PBEsol run on tantalum(IV) sulfide, two-dimensional crystal, ε_biax = +4% in plane finished: DOS within ~0.2 eV of E_F = 0.812 states/eV per atom, strain-induced change in total energy = 46.44 meV per atom, average in-plane stress (tensile positive) = 5.658 N/m
PBEsol run on Ba2BiSbO6 (P4/mmm) finished: DOS within ~0.2 eV of E_F = 0.149 states/eV per atom
r2SCAN+rVV10 run on NbSn2S5Se (P3m1) finished: DOS within ~0.2 eV of E_F = 0.270 states/eV per atom
r²SCAN run on CsCl-type ZnRh finished: DOS within ~0.2 eV of E_F = 0.590 states/eV per atom, average v_F = 5.989 10⁵ m/s
LDA run on Mo2Ti3N5 (I4/mmm) finished: DOS within ~0.2 eV of E_F = 0.527 states/eV per atom
PBEsol run on RbMnTe2 (I-4m2), +3% biaxial (100) strain at constant perpendicular cell length finished: DOS within ~0.2 eV of E_F = 0.437 states/eV per atom, average v_F = 3.513 10⁵ m/s, near-E_F spin polarization = 99.96 %, maximum spin magnetic moment on a single atom = 4.042 μ_B
PBE run on LaNi2ZnSi (I4mm) finished: DOS within ~0.2 eV of E_F = 0.871 states/eV per atom
rev-vdW-DF2 run on GeGa2Te4 (R-3m) finished: DOS within ~0.2 eV of E_F = 0.545 states/eV per atom
r²SCAN run on TaWS2Se2, sheet, +1.6% uniaxial strain in its plane, at right angles to a shortest lattice vector finished: DOS within ~0.2 eV of E_F = 0.387 states/eV per atom, strain-induced change in total energy = 2.716 meV per atom, uniaxial stress as force per unit width (positive for tension) = 1.808 N/m
r²SCAN run on ZrNb2MoN4 (P3m1) finished: DOS within ~0.2 eV of E_F = 0.308 states/eV per atom
PBEsol run on Li2Pt (P6/mmm) finished: DOS within ~0.2 eV of E_F = 0.235 states/eV per atom, average v_F = 8.015 10⁵ m/s
PBE run on MgSnO2 (R-3m), in the MgZnO2 lattice finished: DOS within ~0.2 eV of E_F = 0.085 states/eV per atom
PBEsol run on RuCoIrSi6 (Imm2) finished: DOS within ~0.2 eV of E_F = 0.341 states/eV per atom
PBEsol+U run on KBaAu2Al2 (Cm) finished: DOS within ~0.2 eV of E_F = 0.407 states/eV per atom
PBE run on BaMnGe (P4/nmm), -2.4% biaxial (001) strain at constant perpendicular cell length finished: DOS within ~0.2 eV of E_F = 0.579 states/eV per atom, maximum spin magnetic moment on a single atom = 3.323 μ_B, strain-induced change in total energy = 7.117 meV per atom, average in-plane normal stress (+ tensile, − compressive) = -1.530 GPa; vs observed: unstrained BaMnGe (P4/nmm): ordered moment = 3.7 μB (powder, for Mn, neutron diffraction)
LDA run on SrIn2Al2 (Imm2) finished: DOS within ~0.2 eV of E_F = 0.248 states/eV per atom
WC run on RuFe5Pt2 (Cmmm) finished: DOS within ~0.2 eV of E_F = 1.390 states/eV per atom, near-E_F spin polarization = -0.55 %, maximum spin magnetic moment on a single atom = 2.706 μ_B
LDA run on 1T-tantalum(IV) selenide, (0001) in-plane biaxial strain of -1.5% finished: DOS within ~0.2 eV of E_F = 0.446 states/eV per atom, average v_F = 6.452 10⁵ m/s, strain-induced change in total energy = 5.449 meV per atom, average in-plane normal stress (+ tensile, − compressive) = -2.850 GPa
RPBE run on LaAgZn (P-6m2), -1% uniaxial strain along [11-20] finished: DOS within ~0.2 eV of E_F = 0.812 states/eV per atom, strain-induced change in total energy = 0.464 meV per atom, uniaxial normal stress (compression negative) = -0.557 GPa
LDA run on Li2Cl3 (R-3c), in the Ag2Cl3 lattice finished: DOS within ~0.2 eV of E_F = 1.389 states/eV per atom
PBE run on AlPd6Au (P4/mmm), in the MgPd6Au lattice finished: DOS within ~0.2 eV of E_F = 0.944 states/eV per atom
r2SCAN+rVV10 run on Sn5C4Ge (R3m) finished: DOS within ~0.2 eV of E_F = 0.300 states/eV per atom
LDA run on ZrSnAs2I2 (P2/m) finished: DOS within ~0.2 eV of E_F = 0.592 states/eV per atom
PW91 run on nickel monoantimonide (Fm-3m) finished: DOS within ~0.2 eV of E_F = 0.657 states/eV per atom, average v_F = 8.630 10⁵ m/s, total-energy difference E − E_P63/mmc = 260.8 meV per atom